Computed values

rhombohedral CaTiO₃ (#148) / r²SCAN / volume per atom 12.1 Å3/atom; vs measured: CaTiO3 (Pnma): volume 11.18 Å³/atom (diffraction)
tetragonal Mg₃Ru₂In₅ (#123) / r²SCAN / volume per atom 21.6 Å3/atom
Au5SbS4 (P21) / r2SCAN+rVV10 / volume per atom 23.4 Å3/atom
trigonal Sn₂Ge (#147) / r²SCAN / volume per atom 31.0 Å3/atom
rhombohedral Zn₂SnSb₂Te (#160) / r2SCAN+rVV10 / volume per atom 30.1 Å3/atom
orthorhombic NiSi₂N₃ (#36) / r²SCAN / volume per atom 9.8 Å3/atom
rhombohedral Cu₂RuWO₆ (#148) / r²SCAN / volume per atom 10.4 Å3/atom
RhZn3As3 (P63/mmc) / r2SCAN+rVV10 / volume per atom 17.1 Å3/atom
rhombohedral Bi₂O₃ (#155) / r²SCAN / volume per atom 17.9 Å3/atom; vs measured: Bi2O3 (P-421c): volume 16.91 Å³/atom (diffraction)
monoclinic NbV₂O₆ (#12) / r2SCAN+U / volume per atom 12.4 Å3/atom
tetragonal CuIn₂AsSe₂ (#119) / r2SCANh / volume per atom 25.7 Å3/atom
YMoAlC (Amm2) / r²SCAN / volume per atom 16.2 Å3/atom
hexagonal LaNi₆Si₄ (#187) / r²SCAN / volume per atom 13.0 Å3/atom
orthorhombic InGaGe₂Te (#74) / r2SCAN+rVV10 / volume per atom 27.9 Å3/atom
monoclinic AsTeO₄Br (#11) / r2SCAN+rVV10 / volume per atom 17.3 Å3/atom
rhombohedral Ag₄RuO₅ (#166) / r²SCAN / volume per atom 12.6 Å3/atom